compound & symmetry & case & theory & remark & result & measured \\
\hline
ZrVSe3Te & - & sheet & hybrid DFT (HSE06) & - & magnetic moment per atom 0.3 Bohr magnetons per atom & - \\
BAs & Fmm2 & - & vdW-DF-cx & doubtful: the gap is so narrow that the bands may be crossed or inverted & calculated smallest valence-to-conduction band gap at the same k-point 0.766 eV & BAs (zinc blende, F-43m): smallest direct gap 4.12 eV (300 K, spectroscopic ellipsometry) \\
fluorite hafnium dioxide & - & at 9 GPa & MS2 & - & volume 10 Å^3/atom & HfO2 (Fm-3m) at ambient pressure: volume 11.15 Å³/atom (diffraction) \\
rhombohedral CuAuReCl6 & R3, rhombohedral & - & PW91 & - & magnetic moment per atom 0.3 Bohr magnetons per atom & - \\
8H-carborundum & - & -4.5% uniaxial strain parallel to [0001] & DFT (r2SCAN) & - & cell parameter a 3.093 Å; c lattice constant 19.23 Å; theoretical density 3.343 g/cm3; ⟨dNN⟩ 1.834 Å; shortest bond length from C to its first coordination sphere 1.832 Å; longest center-to-vertex distance in the C coordination polyhedron 1.877 Å & unstrained SiC (8H1 (ccch stacking), P63mc): a = 3.079, c = 20.147 Å; unstrained SiC (phase not stated): density 3200 kg/m³ (filament) \\
monoclinic Zn7SeSTe5 & Cm, monoclinic & - & DFT (r2SCAN) & - & ΔHf -0.6 eV/atom & - \\
HT-lithium cobaltate & - & - & LAK & - & volume 8 Å^3/atom & volume 8.06 Å³/atom (diffraction) \\
B1 rubidium hydride & - & -3% biaxial strain parallel to (001) & DFT (PBEsol) & - & direction-averaged hole mass mh (harmonic mean) 0.746 m₀; E(ε) − E(0) 6.685 meV per atom; average in-plane normal stress (+ tensile, − compressive) -1.172 GPa & - \\